## cubic BaSrAgBi (F-43m, #216)
AM05 results
bulk modulus: 31 GPa

## VAg4 (C2/m)
DFT (PBEsol) results
density: 9.840 g/cm³
mean distance to the nearest neighbour: 2.819 Å
lattice constant a: 8.991 Å
lattice constant b: 4.005 Å
lattice constant c: 6.367 Å
β of the conventional cell: 134.8 °

## cubic ScZrMo<sub>4</sub> (F-43m, #216)
PET-MAD-S 1.6 (machine-learned potential) results
bulk modulus: 142 GPa

## Al4N3As (P3m1), at 3 GPa
DFT (r2SCAN) results
remark: without LO-TO splitting
highest zone-center phonon frequency: 840 cm⁻¹

## orthorhombic HgCd<sub>3</sub>STe<sub>3</sub> (Amm2, #38)
vdW-DF2 results
formation energy: -0.4 eV per atom

## monoclinic BaNi<sub>2</sub>Ga<sub>2</sub> (C2/m, #12)
hybrid DFT (HSE06) results
density of states within about 0.2 eV of the Fermi level: 0.452 states/eV per atom

## zinc selenide (ZnSe), ε_[110] = +1%, uniaxial
SCAN results
volume: 22 Å³ per atom
experimental value: unstrained ZnSe (F-43m): volume = 22.55 Å³/atom (diffraction)

## rhombohedral AgIn<sub>2</sub>BiI<sub>6</sub> (R3, #146)
DFT (PBEsol) results
remark: without LO-TO splitting
highest zone-center phonon frequency: 121 cm⁻¹

## trigonal Ge<sub>2</sub>SSe<sub>2</sub>Te (P3m1, #156)
r2SCAN+rVV10 results
formation energy: -0.1 eV per atom

## LaCuOTe (P4/nmm)
DFT (r2SCAN) results
formation energy: -2.1 eV per atom

## orthorhombic Ag<sub>2</sub>HgPbS<sub>2</sub>Se<sub>2</sub> (Fmm2, #42)
PET-OMat-S (machine-learned potential) results
shear modulus (Hill average): 12.37 GPa
Young's modulus (Hill average): 33.96 GPa
Poisson's ratio (Hill average): 0.373
longitudinal speed of sound in a polycrystal: 3.117 km/s
transverse speed of sound in a polycrystal: 1.405 km/s
elastic Debye temperature: 155.3 K

## orthorhombic Ge<sub>2</sub>AlTaO<sub>6</sub> (Pmm2, #25)
MACE-MPA-0 (machine-learned potential) results
remark: without LO-TO splitting
highest zone-center phonon frequency: 663 cm⁻¹